At the DFT-PBEsol level, the (1 1 0) surface of FePdNi4 [C2/m] (6.4-Å-thick slab) shows a net spin moment of 1.0 μ_B/atom.

According to DFT-HSE06, Ga5BAs6 [P1] has a calculated widest DOS gap near the Fermi level EF of 0.881 eV and a calculated electronic gap between occupied and empty levels of 0.881 eV.

According to HISS, the (0 1 0) surface of AgH3NBr [P21/m] (5.9-Å-thick slab) has a calculated Eg (direct) of 4.339 eV.

At the DFT-PBEsol level, CoIr3 [Pm-3m] shows a density of states within about 0.4 eV of the Fermi energy of 1.381 states/eV per atom.

According to DFT-r2SCAN, the (10-10) surface of TaNbN2 [P-62m] (14.6 Å film) has an avg. NN distance rNN of 2.180 Å, a separation of the film's two opposite outermost atomic planes of 13.13 Å and a shortest interatomic contact of 2.035 Å.

At the DFT-PBEsol level, Zn3Se2Te [Cc] shows an electron band mass of 0.09 mₑ.

According to DFT-HSE06, As substituting for Se in a sheet of ZrSeTe (1 in 12) has a calculated widest DOS gap near the Fermi level EF of 0.294 eV and a calculated electronic gap between occupied and empty levels of 0.000 eV.

At the MS0 level, the (1 0 0) surface of Hf8Si [I4/mmm] (18.6-Å-thick slab) (remark: doubtful: it includes the strain energy of another functional's geometry) shows an E_surf of 2.0 J m-2.

According to r2SCAN+SOC, the neutral Y vacancy in LaYAuZn [P4mm] (supercell of 32 atoms) has a density of states within about 0.4 eV of the Fermi energy of 0.735 states/eV per atom.

At the r2SCAN+SOC level, a neutral Sb antisite on the Pd site in ZrPd2Sb [P63/mmc] (32-atom cell, chemical potentials of the pure elements) (remark: doubtful: it includes the strain energy of another functional's geometry) shows a defect formation energy of 2.3 eV.

At the DFT-PBEsol level, the neutral O vacancy in Ba3Bi4O12 [Im-3] (supercell of 38 atoms) shows a density of states within about 0.4 eV of the Fermi energy of 0.092 states/eV per atom.

At the r2SCAN+rVV10 level, Nb substituting for Cd in Cu2CdSiS4 [Pmn21] (1 in 4) shows a net magnetic moment of the simulation cell (spin only) of 1 μ_B and a largest atomic spin magnetic moment of 0.644 μ_B.

At the BLYP level, CdO [Pm-3n] shows an atomic volume of 22 Å³/atom. Experimentally, CdO (Fm-3m) has a volume of 12.95 Å³/atom (diffraction).

According to mBEEF, Y2Ga6As3N5 [Amm2] (remark: doubtful: it includes the strain energy of another functional's geometry) has an enthalpy of mixing ΔH_mix from the Pmm2 end members YGa3N4 and YGa3As4 of 137.2 meV atom⁻¹.

At the OFR2 level, Hf2PSe2 [R-3m] shows a density of states within about 0.2 eV of the Fermi energy of 0.296 states/eV per atom.

According to DFT-r2SCAN, the neutral Pd vacancy (next to 12 Pd) in Pd3Ni [P4/mmm] (supercell of 32 atoms) has a density of states within about 0.4 eV of the Fermi energy of 1.002 states/eV per atom, a spin polarization near the Fermi level of -52.47 %, a net magnetic moment of the simulation cell (spin only) of 15.19 μ_B and a largest atomic spin magnetic moment of 1.123 μ_B.

According to r2SCAN+SOC, Ti3VC2N2 [P4/mmm] has a density of states within about 0.4 eV of the Fermi energy of 0.430 states/eV per atom.

At the PET-OMAD-S (machine-learned potential) level, TaV2Si6 [C222] shows a formation energy per atom of -0.6 eV atom⁻¹.

According to DFT-r2SCAN, the (0001) surface of Ti6Sn2O [P-3m1] (18.9 Å film) has an avg. NN distance rNN of 2.273 Å, a separation of the film's two opposite outermost atomic planes of 17.23 Å and a shortest interatomic contact of 2.071 Å.

At the DFT-HSE06 level, a neutral Pd vacancy in ZrPtPdIn [F-43m] (32-atom cell, from the pure elements) (remark: doubtful: it includes the strain energy of another functional's geometry) shows a defect formation energy of 1.3 eV.

According to DFT-r2SCAN, Pd at the In position in damiaoite (PtIn2) (1-in-16 replacement) (remark: doubtful) has a density of states within about 0.4 eV of the Fermi energy of 0.358 states/eV per atom.

At the PBEsol+D3(BJ) level, Mg4SeTe3 [Amm2] shows an electron band mass of 0.19 mₑ.

According to DFT-PBEsol, K2MgH4 [I4/mmm] has a formation energy per atom of -0.3 eV atom⁻¹.

At the DFT-HSE06 level, YFe2Ge2 [I4/mmm] shows a density of states within about 0.4 eV of the Fermi energy of 0.302 states/eV per atom, a spin polarization near the Fermi level of -5.38 % and a largest atomic spin magnetic moment of 1.376 μ_B.

At the DFT-PBEsol level, WMoSi2 [P4mm] (remark: without LO-TO splitting) shows an ω_max(Γ) of 382 cm⁻¹.

At the DFT-HSE06 level, RhSbSe [P213] shows a calculated widest DOS gap near the Fermi level EF of 1.186 eV and a calculated electronic gap between occupied and empty levels of 1.186 eV.

According to HISS, BaMgAgGa [R3m] has a density of states within about 0.4 eV of the Fermi energy of 0.503 states/eV per atom.

At the PET-OMAD-S (machine-learned potential) level, the (1 1 0) surface of InGaAs2 [I-42d] (12.5-Å-thick slab) shows an E_surf of 0.6 J m-2.

At the mBEEF level, Sr3CaIrO6 [R-3c] shows a largest atomic spin magnetic moment of 0.611 μ_B.

At the DFT-HSE06 level, the (0 1 0) surface of Mg2Ta2O7 [P-1] (10.3-Å-thick slab) shows a calculated Eg (direct) of 5.821 eV.

According to DFT-PBEsol, Y4ScAu5 [P4/mmm] has an atomic volume of 22 Å³/atom.

At the HSE12s level, a sheet of AsSe2 [C2/m] (3 layers) shows an E_vac − E_CBM of 4.2 eV.